Simulation summary

## Ge2Si (space group No. 156), +2% [11-20] uniaxial strain
GFN1-xTB (tight binding) results
volume per atom: 23.7 Å^3/atom

## PtNi7Ge7Si (space group No. 8), -1.6% biaxial strain parallel to (001)
SevenNet-0 (machine-learned potential) results
volume per atom: 13.7 Å^3/atom

## monoclinic Cu2SnS3, +1.2% biaxial strain parallel to (001)
GGA-PBE results
energy difference ΔE with respect to the unstrained lattice: 2.143 meV atom⁻¹
mean in-plane normal stress in the tension-positive convention: 1.487 GPa

## Li6S2HI (space group No. 5)
MACE-MPA-0 (machine-learned potential) results
volume per atom: 18.4 Å^3/atom

## NaFeMnO4 (space group No. 74), uniaxial [001] strain of +1.5%, laterally clamped
GGA-PBE results
nearest-neighbor distance averaged over all atoms: 1.985 Å
shortest Na nearest-neighbour distance: 2.167 Å
distance from Na to its farthest first-shell neighbor: 2.193 Å

## Ge5HfN8 (space group No. 6)
PET-OMAD-S (machine-learned potential) results
ΔH_f: -0.38 eV per atom

## wurtzite InAs (space group No. 186)
PET-MAD-S 1.6 (machine-learned potential) results
bulk modulus B: 56 GPa
experimental value: InAs (F-43m): bulk modulus 59.1 GPa (300 K)

## MgZnTe2 (space group R3m), -1.5% uniaxial strain along [11-20]
HSE06@PBE results
calculated energy band gap: 2.14 eV

## cubic perovskite PbSnO3 (space group No. 221), uniaxial [001] strain of +2%, laterally clamped
vdW-DF-C09 results
CBM effective mass: 0.21 m_0

## BaMg2P2 (space group No. 164)
DFT-LDA results
calculated energy band gap: 1.08 eV

## hcp Ni (space group No. 194), pressure: 4.5 GPa
r²SCAN results
a: 2.434 Å
cell length c: 4.040 Å
mass density: 9.405 g/cm³
nearest-neighbor distance averaged over all atoms: 2.434 Å
average nearest-neighbor distance at the 12-coordinate Ni site: 2.447 Å
experimental value: Ni (Fm-3m) at ambient pressure: density 8906 kg/m³, or 8.906 g/cm³ (293 K); Ni (α, hcp, P63/mmc) at ambient pressure: a = 2.495, c = 4.088 Å (298 K)

## SnGeSe2 (space group Pmc21), +0.75% biaxial strain in the (001) plane
DFT-LDA results
hole eff. mass (directional harmonic avg.): 0.376 m_0

## Mn2Co3Pt3 (space group Pmm2)
GGA-PBEsol results
net magnetic moment μ: 1.32 μB/atom

## NiSi (space group No. 194), NiAs-type starting geometry
RPBE results
ΔH_f: -0.32 eV per atom
experimental value: NiSi (Pnma): formation enthalpy -85.772 kJ/mol

## LiCuVO4 (space group No. 74), -1.5% biaxial strain parallel to (010)
GGA-PBEsol results
remark: doubtful
mean in-plane normal stress in the tension-positive convention: -2.970 GPa

## AgNaO (space group No. 123)
GGA-PBEsol results
lowest zone-center optical phonon frequency (negative if imaginary): 65.32 cm^-1

## Ba3ZrSn2O9 (space group No. 65)
SCAN results
remark: doubtful: it includes the strain energy of another functional's geometry
ΔH_f: -2.90 eV per atom

## rutile CoF2, -1.2% biaxial strain parallel to (001)
r²SCAN results
volume per atom: 11.4 Å^3/atom
experimental value: unstrained CoF2 (P42/mnm): volume 11.68 Å³/atom (diffraction)

## In2GaP2As (space group No. 44), +1.5% biaxial strain parallel to (001)
GGA-PBE results
volume per atom: 25.9 Å^3/atom

## LaAu (space group No. 63), pressure: 2 GPa
r²SCAN results
volume per atom: 26.9 Å^3/atom

## WMoSe2Te2 (space group No. 187), +0.5% biaxial strain parallel to (0001)
HSE06@PBE results
remark: doubtful: the step to a band edge, which was taken from another method's bands, may not hold here
calculated energy band gap: 0.92 eV

## Pb2TiNbO6 (space group P4/mmm)
rVV10 results
net magnetic moment μ: 0.01 μB/atom

## MoPt2Si3 (space group No. 26), uniaxial [001] strain of -2.25%, laterally clamped
GGA-PBE results
average DOS within approximately ±0.4 eV of the Fermi level: 0.214 states/eV per atom
energy difference ΔE with respect to the unstrained lattice: 8.914 meV atom⁻¹
stress along the uniaxial loading direction (positive for tension): -8.697 GPa

## Li2TaNbO6 (space group No. 146)
rev-vdW-DF2 results
remark: doubtful
CBM effective mass: 3.12 m_0

## gamma-Ge3N4 (space group No. 227)
SevenNet-l3i5 (machine-learned potential) results
E − E(P31c): 111.2 meV atom⁻¹

## CdNi2O4 (space group No. 227), +0.75% biaxial strain parallel to (110)
GGA-PBEsol results
net magnetic moment μ: 0.28 μB/atom

## TiTa2IrCo8 (space group No. 8)
PET-OMat-S (machine-learned potential) results
volume per atom: 12.2 Å^3/atom

## InAl3N4 (space group P3m1), -3.6% uniaxial strain along [0001], other dimensions held
PET-OMat-S (machine-learned potential) results
lowest zone-center optical phonon frequency (negative if imaginary): 97.25 cm^-1

## fluorite-type LuH2 (space group No. 225)
GGA-PBEsol results
average DOS within approximately ±0.2 eV of the Fermi level: 0.192 states/eV per atom
mean Fermi speed: 7.194 10⁵ m/s
free-carrier plasma energy averaged over all directions: 5.124 eV
ρ × λ (directional average): 13.77 10⁻¹⁶ Ω m²

## La2NiTiO6 (space group P4/mmm)
DFT-LDA results
average DOS within approximately ±0.2 eV of the Fermi level: 0.201 states/eV per atom

## LiNi2Sn (space group No. 225), with the lattice vectors of MnNi2Sn
GGA-PBE results
net magnetic moment μ: 0.00 μB/atom

## Pb3STe2 (space group No. 164)
GGA-PBE results
calculated lowest direct band-gap energy E_dir: 0.735 eV